Calculated properties

We ran DFT (r2SCAN) on YPd3Si2 in Imma and found that its volume is 16.6 Å³/atom.
When PTcTi in #62 is calculated with DFT (PBE), the volume is 14.2 Å³/atom.
When CaLuRh4 in #216 is calculated with DFT (PBEsol), the volume is 16.9 Å³/atom.
When BBeTi in #187 (nonmagnetic calculation) is calculated with DFT (r2SCAN), the volume is 9.7 Å³/atom.
When AlAuS2 in #166 is calculated with r²SCAN+rVV10, the volume is 19.1 Å³/atom.
We ran DFT (r2SCAN) on Ag3Cu2Y in #191 and found that its volume is 18.1 Å³/atom.
We ran DFT (r2SCAN) on LaCuSi in P63/mmc and found that its volume is 21.5 Å³/atom. When it is measured, the volume is 21.41 Å³/atom (diffraction).
When InNaSnTe4 in #82 is calculated with r²SCAN+rVV10, the volume is 38.1 Å³/atom.
When Ba2H4Pd in #139 is calculated with DFT (r2SCAN), the volume is 16.5 Å³/atom.
We ran DFT (r2SCAN) on Ac3LaNi in #221 and found that its volume is 39.8 Å³/atom.
We ran DFT (r2SCAN) on Ba2ZrTeO6 in R3m and found that its volume is 15.6 Å³/atom.
We ran DFT (r2SCAN) on Li6CaMg2Cu in R-3m and found that its volume is 21.3 Å³/atom.